Computed values

We ran HSE06 hybrid DFT on S2TlY in R-3m and found that its theoretical E_gap is 2.05 eV.
When HfO6Sr2Zr in P2_1/c is calculated with HSE06 hybrid DFT, the theoretical E_gap is 5.57 eV.
We ran r2SCAN+rVV10 on Ba2Bi2Hg in Ibam and found that its theoretical E_gap is 0.00 eV.
When Bi2FrLiMg2 in P-3m1 is calculated with HSE06 hybrid DFT, the theoretical E_gap is 0.93 eV.
When F6O2Pt in P-1 is calculated with r2SCAN meta-GGA, the theoretical E_gap is 0.00 eV.
We ran HSE06 hybrid DFT on K2CuNiF6 in I4/mmm and found that its theoretical E_gap is 3.15 eV.
When Al2CoNa3O6 in P-3m1 is calculated with r2SCAN+U, the theoretical E_gap is 3.05 eV.
When CdCsPrTe3 in Cmcm is calculated with HSE06 hybrid DFT (remark: 4f levels left out), the theoretical E_gap is 2.22 eV.
When BeNaSb in P-6m2 is calculated with HSEsol, the theoretical E_gap is 0.43 eV.
When Os8PdRu in P3m1 (spin polarisation off) is calculated with r2SCAN meta-GGA, the theoretical E_gap is 0.00 eV.
We ran HSE06 hybrid DFT on Nb2Mo2O11 in C2 and found that its theoretical E_gap is 3.13 eV.
When FeH8SrZn2 in P-3m1 is calculated with r2SCAN meta-GGA, the theoretical E_gap is 2.06 eV.
When AcGeO2N in P21 is calculated with HSE06 hybrid DFT, the theoretical E_gap is 4.22 eV.
We ran r2SCANh on As2O8RbSb in P-3 and found that its theoretical E_gap is 4.33 eV.
We ran r2SCAN0 on LiBF4 in I-4 and found that its theoretical E_gap is 11.81 eV.
We ran rev-vdW-DF2 on ILiO4 in P2_1/c and found that its theoretical E_gap is 0.97 eV.
When GdRbS4 in P4/nbm is calculated with r2SCAN meta-GGA, the theoretical E_gap is 1.45 eV.
We ran GW (G0W0@HSE06) on O3Pb2Rb2 in I2_13 and found that its theoretical E_gap is 3.39 eV.
We ran HSE06 hybrid DFT on monoclinic CeNbO4 and found that its theoretical E_gap is 2.84 eV. As measured, it has an optical gap of 3.25 eV (from a fit with excitons, not a Tauc plot, at room temperature, by diffuse reflectance, on a powder).
We ran HSE06 hybrid DFT on F5Lu2ORb in Pm and found that its theoretical E_gap is 6.61 eV.
When Na3ScO3 in P63/mcm is calculated with r2SCAN meta-GGA, the theoretical E_gap is 2.92 eV.
We ran HSE06 hybrid DFT on CsNaTe2 in P6_3/mmc and found that its theoretical E_gap is 1.08 eV.
When Li2S4W in I-42m is calculated with HSE06 hybrid DFT, the theoretical E_gap is 2.65 eV.
We ran DFT (PBE) on SSiZr in P4/nmm and found that its theoretical E_gap is 0.00 eV. When it is measured, the band gap is 0 eV (tetragonal layered, metallic, no gap).